ordered SnS<sub>0.5</sub>Se<sub>1.5</sub> (C2/m, no. 12), +1% biaxial strain in the (100) plane by PBE+D3(BJ) -> unit-cell edge length a 24.50 Å, lattice parameter b 3.839 Å, c-axis lattice parameter 6.640 Å, D<sub>calc</sub> 5.593 g/cm3, mean distance to the closest neighbouring atom 2.689 Å, shortest Se–X distance (X in the first shell) 2.724 Å
GeSb<sub>2</sub>Se<sub>2</sub>Te<sub>2</sub> (R-3m, no. 166), at 2 GPa by PBEsol -> unit-cell edge length a 4.059 Å, c-axis lattice parameter 37.11 Å, D<sub>calc</sub> 6.861 g/cm3, mean distance to the closest neighbouring atom 2.855 Å, shortest Te–X distance (X in the first shell) 2.858 Å, longest Te–X distance (X = first-shell neighbor) 3.058 Å
CrW<sub>2</sub>CN<sub>2</sub> (Amm2, no. 38) by PBEsol -> unit-cell edge length a 2.762 Å, lattice parameter b 2.828 Å, c-axis lattice parameter 14.57 Å, D<sub>calc</sub> 13.41 g/cm3, mean distance to the closest neighbouring atom 2.123 Å, shortest C–X distance (X in the first shell) 2.158 Å
MgCdZn2S4 (P3m1) by r2SCAN -> unit-cell edge length a 3.936 Å, c-axis lattice parameter 12.96 Å, D<sub>calc</sub> 3.778 g/cm3, mean distance to the closest neighbouring atom 2.376 Å, shortest Mg–X distance (X in the first shell) 2.420 Å, longest Mg–X distance (X = first-shell neighbor) 2.453 Å
Na<sub>2</sub>PbGeO<sub>4</sub> (P-3m1, no. 164), at 4 GPa by LDA -> unit-cell edge length a 3.264 Å, c-axis lattice parameter 12.73 Å, D<sub>calc</sub> 5.512 g/cm3, mean distance to the closest neighbouring atom 2.102 Å, mean bond length between the Na site and its 2 nearest neighbours 2.089 Å
ScGa<sub>2</sub>BP<sub>4</sub> (Pm, no. 6), at 8 GPa by PBE -> unit-cell edge length a 6.213 Å, lattice parameter b 3.567 Å, c-axis lattice parameter 6.429 Å, D<sub>calc</sub> 3.719 g/cm3, mean distance to the closest neighbouring atom 2.158 Å, shortest P–X distance (X in the first shell) 1.956 Å
HfTiN2 (P4/mmm) by PBE -> unit-cell edge length a 3.127 Å, c-axis lattice parameter 4.404 Å, D<sub>calc</sub> 9.809 g/cm3, mean distance to the closest neighbouring atom 2.202 Å
Cd3Mg4O7 (Imm2) by r2SCAN -> unit-cell edge length a 3.341 Å, lattice parameter b 23.58 Å, c-axis lattice parameter 4.831 Å, D<sub>calc</sub> 4.767 g/cm3, mean distance to the closest neighbouring atom 2.019 Å, shortest Cd–X distance (X in the first shell) 2.194 Å
normal spinel magnesium orthotitanate by PBEsol -> unit-cell edge length a 8.379 Å, D<sub>calc</sub> 3.623 g/cm3, mean distance to the closest neighbouring atom 1.907 Å, shortest O–X distance (X in the first shell) 1.837 Å, longest O–X distance (X = first-shell neighbor) 1.837 Å; vs measured: a = 8.45 Å (cubic spinel, ceramic, slowly cooled from 1000 C, X-ray diffraction), density = 3.52 g/cm³ (single crystal, synthetic octahedral crystals, specific gravity)
Sn7Ge3Si6 (Pm), -1.5% biaxial strain in the (010) plane by r2SCAN -> unit-cell edge length a 7.224 Å, lattice parameter b 4.229 Å, c-axis lattice parameter 13.74 Å, D<sub>calc</sub> 4.817 g/cm3, mean distance to the closest neighbouring atom 2.512 Å, shortest Ge–X distance (X in the first shell) 2.452 Å
SrAl<sub>2</sub>Si<sub>2</sub> (P-3m1, no. 164), at 1 GPa by r2SCAN -> unit-cell edge length a 4.170 Å, c-axis lattice parameter 7.395 Å, D<sub>calc</sub> 2.949 g/cm3, mean distance to the closest neighbouring atom 2.645 Å, shortest Si–X distance (X in the first shell) 2.516 Å, longest Si–X distance (X = first-shell neighbor) 2.567 Å; vs measured: SrAl2Si2 (P-3m1) at ambient pressure: a = 4.183, c = 7.41 Å (single crystal, 90 K, single-crystal diffraction)
BaPbSn<sub>2</sub>O<sub>6</sub> (P4/mmm, no. 123) by PBEsol -> unit-cell edge length a 4.096 Å, c-axis lattice parameter 8.184 Å, D<sub>calc</sub> 8.197 g/cm3, mean distance to the closest neighbouring atom 2.211 Å, shortest Pb–X distance (X in the first shell) 2.880 Å, longest Pb–X distance (X = first-shell neighbor) 2.897 Å